Task: estimate the GGA-PBE result for PbSrHf2O6 (space group Fm-3m) (remark: doubtful).
Answer: hole mass (harmonic mean over directions) 1.488 m_e

Q: What does PET-OMAD-S (machine-learned potential) give for Cd₃BeS₂Se₂ (space group P3m1)?
A: The lowest optical phonon at the zone centre (negative if imaginary) is 29.22 cm⁻¹.

Q: What does GGA-PBE give for ReMoS₂Se₂ (space group P3m1) (remark: doubtful: it includes the strain energy of another functional's geometry)?
A: The formation energy is -0.47 eV per atom.

Task: estimate the HSE06@PBE result for CdTe (space group P6422) (+1% uniaxial strain along [0001]) (remark: doubtful: the step to a band edge, which was taken from another method's bands, may not hold here).
Answer: computed smallest direct gap 0.998 eV
When unstrained CdTe (sphalerite, F-43m) is measured, the band gap is 1.5 eV (at Γ).

Task: estimate the vdW-DF-cx result for rhombohedral Sb₂Se₃ (space group R-3m).
Answer: elastic constant C44 28.71 GPa and Poisson's ratio (Hill average) 0.220

Q: What does PET-OMAD-S (machine-learned potential) give for beta-tin Ge (space group I41/amd)?
A: The volume is 18.3 Å³ per atom.
Experimentally, Ge (Fd-3m) has a volume of 22.63 Å³/atom (298 K, diffraction).

Q: What does GGA-PBEsol give for NiPtGe₂ (space group Pmc2₁) (uniaxially strained by -2.4% along [010])?
A: The longest distance from Ge to its first shell of neighbours is 2.918 Å and the mean transverse strain is 0.827 %.

Q: What does PBE+U give for LiTl2NiF6 (space group Fm-3m)?
A: The net magnetic moment is 0.00 μB per atom.

Q: What does MACE-MPA-0 (machine-learned potential) give for MnP-type PtSi (-1.2% (001) biaxial strain)?
A: The volume is 15.0 Å³ per atom.
When unstrained PtSi (Pnma) is measured, the volume is 14.79 Å³/atom (diffraction).

Q: What does HSE give for a sheet of PbO?
A: The ionization potential is 5.17 eV.

Q: What does SevenNet-l3i5 (machine-learned potential) give for a nanosheet of MoWTe₄ (remark: without LO-TO splitting)?
A: The highest zone-center phonon frequency is 262 cm⁻¹.

Task: estimate the GGA-PBEsol result for a nanosheet of ZnSnSSe (uniaxial ΔL/L_0 = +2% along the in-plane direction orthogonal to a shortest lattice vector) (remark: doubtful).
Answer: electron affinity 4.75 eV

Task: estimate the SevenNet-l3i5 (machine-learned potential) result for Ti4CN3 (space group Cmmm) (-0.5% biaxial strain in the (100) plane).
Answer: volume 9.7 Å³ per atom

Q: What does HSE06@PBE give for Lu₂YLaO₆ (space group Pm) (uniaxially strained by +1% along [100])?
A: The computed smallest direct gap is 5.360 eV.

Task: estimate the AM05 result for SiGe (space group Pmma) (remark: doubtful: it includes the strain energy of another functional's geometry).
Answer: formation energy 0.02 eV per atom

Q: What does GW (G₀W₀@LDA) give for perovskite MgKF₃?
A: The computed smallest direct gap is 11.97 eV.

Task: estimate the GGA-PBEsol result for wurtzite AlP (same cell size and shape as GaP).
Answer: computed band gap 1.85 eV
Measurements on unstrained AlP (F-43m) find a band gap of 2.45 eV (300 K, indirect absorption edge).

Q: What does GLLB-SC give for CdMgHF₃ (space group Cmcm)?
A: The computed smallest direct gap is 7.429 eV.

Task: estimate the rigid-ion Morse (force field) result for Ba3SnTi2O9 (space group P4/mmm).
Answer: bulk modulus 159 GPa

Task: estimate the GGA-PBEsol result for BaPO₃ (space group P2₁/c) (uniaxially strained by +3% along [100]).
Answer: hole mass (harmonic mean over directions) 3.140 m_e, energy relative to the unstrained cell 1.851 meV/atom and uniaxial stress, positive in tension 1.209 GPa

Q: What does GFN1-xTB (tight binding) give for WS₂ (space group P6₃/mmc) (-3% (0001) biaxial strain)?
A: The volume is 16.2 Å³ per atom.
As measured, unstrained WS2 (P63/mmc) has a volume of 17.68 Å³/atom (diffraction).

Task: estimate the HSE06@PBE result for rutile HfO₂ (uniaxially strained by +3% along [110]).
Answer: computed smallest direct gap 5.713 eV
In the lab, unstrained HfO2 (phase not stated) shows a smallest direct gap of 5.9 eV.

Task: estimate the SevenNet-0 (machine-learned potential) result for ZrAl₂PbO₆ (space group I-42m).
Answer: volume 10.6 Å³ per atom

Q: What does GFN1-xTB (tight binding) give for Sn₂GeSi (space group P-4m2) (under an applied pressure of 4.5 GPa)?
A: The volume is 26.3 Å³ per atom.

Q: What does WC give for MnCr2O4 (space group I41md) (-1.5% biaxial strain in the (100) plane)?
A: The largest spin moment on one atom is 4.237 μB.

Q: What does LDA give for Ni₃RuSi₈ (space group Cmmm)?
A: The density of states within about 0.4 eV of the Fermi level is 0.238 states/eV per atom.

Task: estimate the r²SCAN result for Mg6Sb3As (space group R-3m).
Answer: volume 27.4 Å³ per atom

Task: estimate the HSE06@PBE result for HfGeSiO₆ (space group P2).
Answer: computed band gap 6.01 eV

Q: What does PET-OMat-S (machine-learned potential) give for hcp La (space group P63/mmc) (+1.6% biaxial strain in the (0001) plane) (remark: without LO-TO splitting)?
A: The highest zone-center phonon frequency is 43 cm⁻¹.

Task: estimate the PET-OMAD-S+D3(BJ) (machine-learned potential) result for Mg2SnSiN4 (space group I-4) (+0.8% uniaxial strain along [001]).
Answer: volume 12.0 Å³ per atom

Task: estimate the r²SCAN result for RuWN (space group P4/nmm) (uniaxially strained by -2.4% along [100]).
Answer: volume 11.4 Å³ per atom

Q: What does PW91 give for Fe4C (space group Pm-3m)?
A: The density of states within about 0.2 eV of the Fermi level is 1.112 states/eV per atom, the spin polarisation near the Fermi level is -50.47 % and the largest spin moment on one atom is 2.929 μB.